[DFT-PBEsol] CsLaHf₂Se₆ [P6̄m2, no. 187]: average volume per atom = 26.3 A^3/atom
[DFT (LDA)] PdPt2NiSi4 [Pm], at 8 GPa: average volume per atom = 13.4 A^3/atom
[DFT-PBEsol] ScPb₂TaO₆ [P4/mmm, no. 123], starting from the P4/mmm structure: average volume per atom = 13.3 A^3/atom
[DFT (LDA)] Pb2CaI6 [P3m1], +0.75% biaxial strain in the (0001) plane: average volume per atom = 39.0 A^3/atom
[DFT-PBE] AuInHf2O6 [P4/mmm]: average volume per atom = 13.5 A^3/atom
[PET-MAD-S 1.6 (machine-learned potential)] Li2TiF6 [P42/mnm], -4.5% biaxial strain in the (001) plane: average volume per atom = 9.9 A^3/atom [observed: unstrained Li2TiF6 (P42/mnm): volume 10.64 Å³/atom (diffraction)]
[DFT-r2SCAN] HfZr₂Nb₂N₅ [R3m, no. 160], -0.8% biaxial strain parallel to (0001): average volume per atom = 11.3 A^3/atom
[DFT-PBEsol] tungstic oxide (WO₃) [P4/nmm, no. 129]: average volume per atom = 13.9 A^3/atom [observed: volume 13.83 Å³/atom (diffraction)]
[DFT-PBE] anti-Ruddlesden-Popper Ba₄Sb₂O: average volume per atom = 36.8 A^3/atom [observed: volume 33.55 Å³/atom (diffraction)]
[DFT-PBE] wurtzite indium monoarsenide [P6₃mc, no. 186], under an applied pressure of 3 GPa: average volume per atom = 28.1 A^3/atom [observed: InAs (F-43m) at ambient pressure: volume 27.79 Å³/atom (diffraction)]
[PET-MAD-S 1.6 (machine-learned potential)] Cu [Fm-3m]: average volume per atom = 11.5 A^3/atom [observed: volume 11.79 Å³/atom (293 K, diffraction)]
[Stillinger-Weber (force field)] ordered Cd₀.₇₅Zn₀.₂₅Se [Pc, no. 7]: average volume per atom = 26.4 A^3/atom
[bond-order (force field)] Cd₃SeTe₂ [Imm2, no. 44], +1.5% biaxial strain parallel to (001): average volume per atom = 32.1 A^3/atom
[DFT-PBEsol] SrPbNb₂O₆ [P4/mmm, no. 123]: average volume per atom = 13.1 A^3/atom
[DFT-PBE] HfZr2TaSi4 [Pmmm], at 1.5 GPa: average volume per atom = 17.2 A^3/atom
[DFT-PBEsol] GaAlO₃ [R3m, no. 160], -0.8% biaxial strain parallel to (112̄0): average volume per atom = 9.5 A^3/atom